Task: estimate the r2SCAN+U result for MnO [Amm2, orthorhombic].
Answer: cell volume per atom 13 Å³ per atom
When MnO (Fm-3m) is measured, the volume is 10.98 Å³/atom (diffraction).

Q: What does PBE give for Ta3Pt [Pm-3n, cubic]?
A: The cell volume per atom is 17 Å³ per atom.

Task: estimate the r2SCAN+rVV10 result for ZnBeVN3 [Cc, monoclinic].
Answer: cell volume per atom 10 Å³ per atom

Task: estimate the r2SCAN+D4 result for PtS2 [P21/c].
Answer: cell volume per atom 20 Å³ per atom
Experiment gives PtS2 (P-3m1) a volume of 18.26 Å³/atom (diffraction).

Task: estimate the r2SCAN+rVV10 result for Ag2PdBr6 [P-31m, trigonal].
Answer: cell volume per atom 28 Å³ per atom

Task: estimate the r²SCAN result for CaZn7Fe2O10 [Cm, monoclinic].
Answer: cell volume per atom 12 Å³ per atom

Q: What does r2SCAN+D3 give for CaF2·6H2O [C2, monoclinic]?
A: The cell volume per atom is 9 Å³ per atom.

Q: What does PBEsol give for Sc4BCl5 [C2/m, monoclinic]?
A: The cell volume per atom is 20 Å³ per atom.

Q: What does r2SCAN+rVV10 give for Mn2CrI4Br3 [R-3m, rhombohedral]?
A: The cell volume per atom is 32 Å³ per atom.

Q: What does r²SCAN give for TiRh2Al2 [P4/mmm, tetragonal]?
A: The cell volume per atom is 14 Å³ per atom.

Task: estimate the r²SCAN result for Ba5Pt2Tl [I4/mcm].
Answer: cell volume per atom 37 Å³ per atom

Q: What does r²SCAN give for Cu2In2TiS4 [P42/mcm]?
A: The cell volume per atom is 22 Å³ per atom.

Q: What does PBE give for CsRhP [P4/nmm, tetragonal]?
A: The cell volume per atom is 32 Å³ per atom.

Q: What does r²SCAN give for CaOsSi [P4/nmm, tetragonal]?
A: The cell volume per atom is 20 Å³ per atom.

Q: What does HSE06 give for Li2FeGaO4 [I-42m, tetragonal]?
A: The cell volume per atom is 11 Å³ per atom.

Q: What does PBE give for alpha-BaAl2Ge2?
A: The cell volume per atom is 24 Å³ per atom.
As measured, it has a volume of 23.98 Å³/atom (diffraction).

Q: What does r²SCAN give for Rb3CdF5 [P4/mmm]?
A: The cell volume per atom is 21 Å³ per atom.

Q: What does r2SCAN+U give for NaVO2 [Pnma]?
A: The cell volume per atom is 12 Å³ per atom.

Task: estimate the r2SCAN+D4 result for NO2 [P6_3mc, hexagonal].
Answer: cell volume per atom 13 Å³ per atom
Measurements on NO2 (P21/c) find a volume of 13.54 Å³/atom (228 K, diffraction).

Q: What does r²SCAN give for Ba5Ge2Bi [I4/mcm, tetragonal]?
A: The cell volume per atom is 40 Å³ per atom.

Q: What does r²SCAN give for CaRuRh2B2 [Cmmm, orthorhombic]?
A: The cell volume per atom is 13 Å³ per atom.

Task: estimate the r²SCAN result for Fe5Pt3 [Cmmm, orthorhombic].
Answer: cell volume per atom 14 Å³ per atom

Task: estimate the r²SCAN result for YNiPb [P-62m].
Answer: cell volume per atom 21 Å³ per atom

Q: What does r²SCAN give for Tl2ScS2Cl [P21/m]?
A: The cell volume per atom is 26 Å³ per atom.

Task: estimate the PBE result for La2Co13Si4 [C2/m, monoclinic].
Answer: cell volume per atom 13 Å³ per atom

Task: estimate the r²SCAN result for Eu4Ti3O10 [I4/mmm, tetragonal].
Answer: cell volume per atom 12 Å³ per atom

Q: What does PBE give for Ti3Si4Sb2 [Cmcm, orthorhombic]?
A: The cell volume per atom is 17 Å³ per atom.

Q: What does r²SCAN give for Li3Sn [R-3m]?
A: The cell volume per atom is 18 Å³ per atom.

Q: What does r2SCAN0 give for CsBF4 [Pnma, orthorhombic]?
A: The cell volume per atom is 18 Å³ per atom.
In experiments on it, the volume is 18.12 Å³/atom (diffraction).

Q: What does r2SCAN+U give for V4O5 [C2/m]?
A: The cell volume per atom is 10 Å³ per atom.

Q: What does r²SCAN give for CuMg2Mn3O8 [Cm, monoclinic]?
A: The cell volume per atom is 10 Å³ per atom.

Q: What does HSE06 give for Sr2TiReO6 [P4/mmm, tetragonal]?
A: The cell volume per atom is 12 Å³ per atom.